First-principles data

Task: estimate the SOGGA result for substitutional oxygen on the nitrogen site in cubic Zr3Zn3N [Fd-3m] (1/4 substitution) (remark: doubtful: the average over energy may be far from the value at the Fermi level itself, and can even change the other way).
Answer: DOS within ~0.4 eV of EF 0.654 states/eV per atom

Task: estimate the hybrid DFT (HSE06) result for tetragonal La2Pd3CuAl4 [P-4m2].
Answer: DOS within ~0.4 eV of EF 0.596 states/eV per atom

Task: estimate the DFT (PBEsol) result for monoclinic InTaO3 [C2/m].
Answer: average electron effective mass 0.59 m_0

Task: estimate the r²SCAN-L result for substitutional cadmium on the aluminum site (site 3 of 3) in tetragonal In2Al5Sb7 [I-4m2] (1/10 substitution) (remark: doubtful: it includes the strain energy of another functional's geometry).
Answer: substitution energy E_sub 0.82 eV

Q: What does hybrid DFT (HSE06) give for tetragonal PtNiAuGa [P4mm]?
A: The average volume per atom is 14.2 A^3/atom.

Q: What does hybrid DFT (HSE06) give for Cu substituting for Al in B20 PtAl [P213] (1 in 16)?
A: The DOS within ~0.4 eV of EF is 0.269 states/eV per atom.

Q: What does DFT-LDA give for the (100) surface plane of orthorhombic InAl2As3 [Pmn21] (12.3 Å thick)?
A: The E_vac − E_VBM is 5.39 eV.

Task: estimate the DFT (r2SCAN) result for Ca substituting for Sr in Sr2Pd4In3Ga [P-4m2] (1 in 8).
Answer: substitution energy E_sub 0.19 eV

Task: estimate the DFT (r2SCAN) result for a neutral missing silver atom (site 2 of 3) in tetragonal Ag6TaNbS8 [P-4m2] (periodic cell with 32 atoms).
Answer: average outward displacement of the defect's nearest neighbors -0.090 Å and maximum change in position of a host atom 0.090 Å

Task: estimate the DFT-LDA result for the (100) surface plane of B19 MoRh (13.1 Å thick).
Answer: workfunction 5.03 eV

Task: estimate the GW (G0W0 from r²SCAN) result for neutral interstitial oxygen in triclinic KSO4 [P-1] (periodic cell with 24 atoms).
Answer: theoretical widest DOS gap near the Fermi level EF 8.369 eV and theoretical energy of the lowest unoccupied state relative to the highest occupied state 8.369 eV

Task: estimate the r²SCAN0 result for substitutional bromine on the chlorine site in tetragonal EuFCl [P4/nmm] (1/8 substitution).
Answer: theoretical widest DOS gap near the Fermi level EF 3.682 eV, theoretical energy of the lowest unoccupied state relative to the highest occupied state 3.682 eV, net spin magnetization integrated over the cell 56 μB and largest single-site spin moment (m_max) 6.665 μB

Experimentally, undoped MgGeO3 (Pbca) has an optical gap of 5.68 eV (polycrystal, 295 K, diffuse reflectance).
Task: estimate the rSCAN result for substitutional ruthenium on the germanium site in ilmenite-type magnesium metagermanate [R-3] (1/8 substitution).
Answer: theoretical widest DOS gap near the Fermi level EF 1.911 eV and theoretical energy of the lowest unoccupied state relative to the highest occupied state 0.615 eV

Task: estimate the DFT (r2SCAN) result for tetragonal Co3Pt5 [P4/mmm].
Answer: DOS within ~0.4 eV of EF 0.776 states/eV per atom, spin polarization ratio near the Fermi energy -53.62 % and largest single-site spin moment (m_max) 2.240 μB

Q: What does r²SCAN50 give for a neutral missing indium atom (site 1 of 3) in trigonal In3Ga4AlN8 [P3m1] (periodic cell with 48 atoms) (remark: doubtful)?
A: The theoretical widest DOS gap near the Fermi level EF is 3.399 eV and the theoretical energy of the lowest unoccupied state relative to the highest occupied state is 3.399 eV.

Task: estimate the DFT (r2SCAN) result for the (110) surface plane of monoclinic Ti8C3N2 [C2/m] (15.4 Å thick).
Answer: workfunction 3.25 eV